When a nanosheet of ZrF₂ (zirconium(II) fluoride) is calculated with GLLB-SC, the calculated bandgap energy is 2.55 eV.

When a nanosheet of Zr₂Se₂TeS is calculated with HSEsol (remark: doubtful: the step to a band edge, which was taken from another method's bands, may not hold here), the calculated bandgap energy is 0.00 eV.

When a nanosheet of WO₂ (tungsten(IV) oxide) (space group No. 194) (layer count 2) is calculated with PBE0@PBE, the calculated bandgap energy is 2.61 eV.

When SnPb3SeS3 (space group Pm-3m) is calculated with r2SCAN, the calculated bandgap energy is 0.00 eV.

We ran r2SCAN on MgZn2HgSe4 (space group Pmm2) and found that its calculated bandgap energy is 1.23 eV.

When the (001) face of TiGeSi (space group No. 15) (film thickness 10.7 Å) is calculated with LDA, the calculated bandgap energy is 0.00 eV.

When HgZnTe₂ (space group No. 115) is calculated with HSE06, the calculated bandgap energy is 0.90 eV.

We ran HSE06@PBE on a nanosheet of CdI2-type stannic selenide (layer count 4) and found that its calculated bandgap energy is 1.17 eV. Experimentally, bulk SnSe2 (P-3m1) has a band gap of 1.02 eV.

We ran LDA on Bi2Ge2O7 (space group Fd-3m) and found that its calculated bandgap energy is 1.93 eV.

We ran PBEsol on the (112̄0) face of wurtzite cadmium monosulfide (film thickness 6.2 Å) and found that its calculated bandgap energy is 2.04 eV. Experimentally, bulk CdS (P63mc) has a band gap of 2.42 eV (bulk).

When AgCu3O2 (space group R-3m) is calculated with PBE, the calculated bandgap energy is 0.71 eV.

When the (001) face of rock-salt muriate of potash (film thickness 12.5 Å) is calculated with PBEsol, the calculated bandgap energy is 5.04 eV. Experiment gives bulk KCl (Fm-3m) a band gap of 8.7 eV.

We ran revTPSS on ScAlN₂ (space group No. 123) and found that its calculated bandgap energy is 0.72 eV.

When the (112̄0) face of Hg₃SSeTe (space group No. 156) (film thickness 8.9 Å) is calculated with HSE06, the calculated bandgap energy is 1.34 eV.

We ran PBE0@PBE on InS (indium(II) sulfide) (space group No. 194) (remark: doubtful: the k-mesh, or the interpolation on it, may be too coarse) and found that its calculated bandgap energy is 2.24 eV. Experiment gives InS (Pnnm) a band gap of 1.9 eV (single crystal, 300 K, optical measurements).

When the (110) face of Sc₄InN₅ (space group No. 12) (film thickness 12.1 Å) is calculated with PBEsol, the calculated bandgap energy is 0.92 eV.

We ran PBEsol on the (10-10) surface of AgLiCl2 (space group R-3m) (5.4 Å film) and found that its calculated bandgap energy is 2.47 eV.

When the (101) face of CuO (copper monoxide) (space group No. 131) (film thickness 5.1 Å) is calculated with PBEsol+D3(BJ), the calculated bandgap energy is 0.00 eV.

We ran HSE06@PBE on the (100) face of perovskite magnesium metagermanate (film thickness 10.3 Å) and found that its calculated bandgap energy is 3.75 eV. As measured, bulk MgGeO3 (Pbca) has an optical gap of 5.68 eV (polycrystal, 295 K, diffuse reflectance).

We ran PBE on the (110) face of anatase-type zirconium(IV) oxide (film thickness 5.7 Å) and found that its calculated bandgap energy is 3.92 eV. When bulk ZrO2 (P21/c) is measured, the band gap is 5.5 eV.

We ran PBE on a nanosheet of BN (boron nitride) (space group No. 187) (layer count 3) and found that its calculated bandgap energy is 4.44 eV. Measurements on BN (P-6m2) find an optical gap of 6.15 eV (nanostructure, 1 layer, 4 K, deep-UV reflectance contrast).

We ran HSE06@PBE on the (112̄0) face of CaGaGeH (space group No. 156) (film thickness 8.3 Å) and found that its calculated bandgap energy is 1.07 eV.

When a (001)-oriented film of MgTe (magnesium telluride) (thickness: approx. 12 Å) is calculated with PBEsol, the calculated bandgap energy is 0.72 eV.

We ran LDA on LaAlO3 (space group Imma) and found that its calculated bandgap energy is 3.73 eV. As measured, LaAlO3 (amorphous) has a band gap of 5.6 eV.